Calculated properties

AlCuSe$_{2}$ in P6$_{3}$/mmc | hybrid DFT (HSE06) | computed energy band gap: 1.8 eV [lab value: AlCuSe2 (I-42d): band gap = 2.67 eV (295 K)]
ScAu2Ga in Fm-3m | HISS | computed energy band gap: 0.0 eV
Zn$_{4}$PbSe$_{5}$ in Imm2 | HLE17 | computed energy band gap: 2.1 eV
InNaCs$_{2}$H$_{6}$ in Fm$\bar{3}$m, at 1.5 GPa | GW (G₀W₀@HSE06) | computed energy band gap: 3.5 eV
Be$_{7}$CdS$_{5}$Se$_{3}$ in P3m1, +0.5% biaxial strain in the (0001) plane | DD-r2SCANH | computed energy band gap: 3.5 eV
GaZnNb$_{4}$C$_{2}$ in P$\bar{6}$m2 | HSEsol | computed energy band gap: 0.0 eV
SnGeSe$_{4}$ in C2/m | N12-SX | computed energy band gap: 0.8 eV
ZrSiC$_{2}$ in R3m | hybrid DFT (HSE06) | computed energy band gap: 1.4 eV
HfZnCu$_{2}$Se$_{4}$ in I$\bar{4}$2m | DFT-LDA | computed energy band gap: 0.9 eV
TiCo$_{5}$ in Amm2 | BLYP | computed energy band gap: 0.0 eV
Cs2SrGe2Se2S2 in C2/m | DD-PBE0 | computed energy band gap: 1.6 eV
AuMgCu2 in P4/mmm, on the lattice of AuAgCu2 | DFT (PBEsol) | computed energy band gap: 0.0 eV
Ni$_{2}$PtSi$_{4}$ in R$\bar{3}$m, at 9 GPa | BLYP | computed energy band gap: 0.0 eV
AgSiP in R3m | r2SCANh | computed energy band gap: 1.5 eV
AgCNSe in Pnnm | mTASK | computed energy band gap: 3.5 eV
Sn$_{4}$SeTe$_{3}$ in R$\bar{3}$m | OFR2 | computed energy band gap: 0.0 eV
Mg$_{4}$STe$_{3}$ in Cm, +1% biaxial strain in the (001) plane | hybrid DFT (HSE06) | computed energy band gap: 2.7 eV
BeTe in F$\bar{4}$3m, -1.5% uniaxial strain along [110] | TASK | computed energy band gap: 3.0 eV [lab value: unstrained BeTe (F-43m): band gap = 2.8 eV]
CaBa$_{4}$Se$_{5}$ in I4/mmm | DFT (PBEsol) | computed energy band gap: 1.8 eV
Al$_{2}$Ga$_{2}$InAs$_{5}$ in I$\bar{4}$m2, -3% uniaxial strain along [110] | hybrid DFT (HSE06) | computed energy band gap: 1.4 eV
NbO-type WN, -2% biaxial strain in the (001) plane | DFT (r2SCAN) | computed energy band gap: 0.0 eV
TaW$_{2}$ in Cmmm | vdW-DF-cx | computed energy band gap: 0.0 eV
CuPd$_{2}$In in Fm$\bar{3}$m | DFT (PBEsol) | computed energy band gap: 0.0 eV
TiTaC in P31m | hybrid DFT (HSE06) | computed energy band gap: 0.0 eV
SrCsCO$_{3}$F in P$\bar{6}$m2 | vdW-DF2 | computed energy band gap: 3.8 eV
beta-Y$_{2}$Si$_{2}$O$_{7}$ in C2/m | sX-LDA | computed energy band gap: 6.2 eV
FeRh2In in P4/mmm, at 3 GPa | hybrid DFT (HSE06) | computed energy band gap: 0.0 eV
GaInPd$_{2}$Ti$_{2}$ in P$\bar{6}$m2 | hybrid DFT (HSE06) | computed energy band gap: 0.0 eV
Zr3S2Se4 in P3m1 | r2SCAN+D3(BJ) | computed energy band gap: 0.6 eV
GaIn$_{4}$P$_{2}$Sb$_{3}$ in R3m, +2.4% biaxial strain in the (0001) plane | hybrid DFT (HSE06) | computed energy band gap: 0.0 eV
cubic HfCs$_{2}$Br$_{6}$ | hybrid DFT (HSE06) | computed energy band gap: 4.5 eV
Ta$_{2}$AgLiO$_{6}$ in R3 | hybrid DFT (HSE06) | computed energy band gap: 4.0 eV